{"compound": "Pt2Pd", "space_group": "Fmmm", "method": "GGA-PBEsol", "atomic volume [Å³/atom]": 15}
{"compound": "CuBS2", "space_group": "I-42d", "system": "+1% uniaxial strain along [110]", "method": "vdW-DF", "atomic volume [Å³/atom]": 15}
{"compound": "ordered MgMnSi0.75Ge0.25", "space_group": "I4mm", "system": "+1.5% uniaxial strain along [110]", "method": "GGA-PBEsol", "remark": "not the ground state", "atomic volume [Å³/atom]": 15}
{"compound": "MgCuO2", "space_group": "Cmme", "method": "GGA-PBEsol", "atomic volume [Å³/atom]": 9}
{"compound": "WNbS3Te", "space_group": "P3m1", "method": "HSE06+D3(BJ)", "atomic volume [Å³/atom]": 19}
{"compound": "ordered ZnGa1.5Al0.5O4", "space_group": "R-3m", "system": "+1.5% biaxial strain in the (0001) plane", "method": "SevenNet-l3i5 (machine-learned potential)", "atomic volume [Å³/atom]": 11}
{"compound": "NiCuRh4La2B2", "space_group": "I4/mmm", "method": "GGA-PBEsol", "atomic volume [Å³/atom]": 15}
{"compound": "AlCr2B", "space_group": "P63/mmc", "system": "+0.8% uniaxial strain along [11-20]", "method": "r2SCAN+rVV10", "atomic volume [Å³/atom]": 11}
{"compound": "ZrLa2N3", "space_group": "P-3m1", "method": "HSE", "atomic volume [Å³/atom]": 16}
{"compound": "ordered Sn0.25Si0.375Ge0.375", "space_group": "Pm", "method": "r²SCAN", "atomic volume [Å³/atom]": 24}
{"compound": "Zr2CN", "space_group": "Pnnm", "method": "WC", "atomic volume [Å³/atom]": 12}
{"compound": "A15 V3Ge", "space_group": "Pm-3n", "system": "-0.5% uniaxial strain along [001]", "method": "PET-OMAD-S (machine-learned potential)", "atomic volume [Å³/atom]": 13, "expt.": "unstrained V3Ge (Pm-3n): volume = 13.55 Å³/atom (diffraction)"}
{"compound": "Sn5SSe3Te", "space_group": "R3m", "method": "r²SCAN", "atomic volume [Å³/atom]": 28}
{"compound": "Pt2TiScCa", "space_group": "I-4m2", "method": "HSE", "atomic volume [Å³/atom]": 21}
{"compound": "SnPtLi2", "space_group": "F-43m", "method": "PET-MAD-S 1.6 (machine-learned potential)", "atomic volume [Å³/atom]": 16}
{"compound": "BeGeSb2", "space_group": "I-42d", "method": "PET-OMAD-S (machine-learned potential)", "atomic volume [Å³/atom]": 25}